GdFeO4 (#141) by r2SCAN+U -> E above hull 201 meV atom⁻¹, density 5.63 g/cc
TiNi2Cu (#59) by r²SCAN -> absolute value of the nuclear quadrupole coupling constant of nickel 2.91 MHz, highest NQR transition frequency for Ni 1.49 MHz, V_zz(Cu) 4.32 ×10²¹ V/m², quadrupole asymmetry parameter for copper 0.13, absolute value of the nuclear quadrupole coupling constant of copper 23.0 MHz, highest NQR transition frequency for Cu 11.5 MHz
KMnBr2F (P4/mmm) by r2SCAN + SOC -> MCA constant 0.23 MJ/m³, magnetocrystalline anisotropy (MCA) 0.17 meV per magnetic atom
La3RhPt (#11) by r²SCAN -> ω_p 2.54 eV, rms electron group velocity at E_F 3.10 ×10⁵ m/s, ρλ 25.0 ×10⁻¹⁶ Ω m², lowest Drude plasma frequency 2.04 eV, highest plasma frequency ω_p in any direction 2.87 eV, best-axis ρλ 19.1 ×10⁻¹⁶ Ω m²
CsLi6TaO6 (#166) by r²SCAN -> conduction-band density-of-states effective mass 3.9 m₀, N_C (300 K) 1.9e+20 cm⁻³, splitting between the lowest and second-lowest conduction bands 0.24 eV, m_h* 2.0 m₀, valence-band density-of-states effective mass 2.1 m₀, N_v at 300 K 7.9e+19 cm⁻³
CrAlGe (#43) by r²SCAN -> wavelength of the reflectance dip 620 nm, dip reflectance 47 %
TiSb3(PO4)6 (R3) by r2SCAN+U -> Ti 3d electron count per atom (filled states) 1.8, titanium 3d band centre (filled states only, valence band top at zero) -6.54 eV, Sb 5s electron count per atom (filled states) 0.9, antimony 5s band centre (filled states only, valence band top at zero) -10.76 eV, Sb 5p electron count per atom (filled states) 1.1, antimony 5p band centre (filled states only, valence band top at zero) -9.23 eV
LiTl3O2 (#12) by r2SCAN+rVV10 -> m_e* along b 0.19 m₀, effective mass m_n* for electrons 3° away from the c axis 0.60 m₀, m_n* at 3° to the bc-plane normal 1.5 m₀
oxammite ((NH4)2C2O4·H2O) by r2SCAN+rVV10 shifted to the HSE06 gap -> zero-frequency electronic refractive index 1.55, electronic contribution to the dielectric constant 2.41, 589 nm refractive index 1.57, long-wavelength birefringence 0.180, double refraction for 589 nm light 0.193, constringence 59 [lab value: refractive index 1.438 (at 589 nm, least principal value)]
Sc3WFe8 (#160) by r²SCAN -> C11 256 GPa, C12 80.3 GPa, C13 72.7 GPa, C33 268 GPa, C44 78.3 GPa, C14 -12.3 GPa
Rb2MgNp2S6 (#12) by r2SCAN+rVV10 -> V/N 29 Å3/atom
Ho3Pt (#62) by r²SCAN -> Ho 5d electron count per atom (filled states) 2.1, holmium 5d band centre (filled states only, Fermi level at zero) -1.72 eV, Pt 5d electron count per atom (filled states) 8.9, platinum 5d band centre (filled states only, Fermi level at zero) -3.94 eV
La3Cu2Zn2P4 (P-3m1) by r²SCAN -> real permittivity ε′ at 633 nm 7.9, imaginary permittivity ε″ at 633 nm 13
Ag12Zn3Ga (#123) by r²SCAN -> ω_p 7.51 eV, rms electron group velocity at E_F 11.5 ×10⁵ m/s, ρλ 10.4 ×10⁻¹⁶ Ω m², lowest Drude plasma frequency 7.27 eV, highest plasma frequency ω_p in any direction 7.63 eV, best-axis ρλ 10.0 ×10⁻¹⁶ Ω m²
Ti5B2Bi (I4/mcm) by r²SCAN -> Ti 3d partial density of states at the Fermi level per eV per Ti atom 1.27, B 2p partial density of states at the Fermi level per eV per B atom 0.096, Bi 6s partial density of states at the Fermi level per eV per Bi atom 0.010, Bi 6p partial density of states at the Fermi level per eV per Bi atom 0.076
ordered W0.875Mo0.125Se2 (#187) by r2SCAN+rVV10 -> effective mass of conduction electrons within the a–b plane 0.84 m₀, effective electron mass in the c direction 0.53 m₀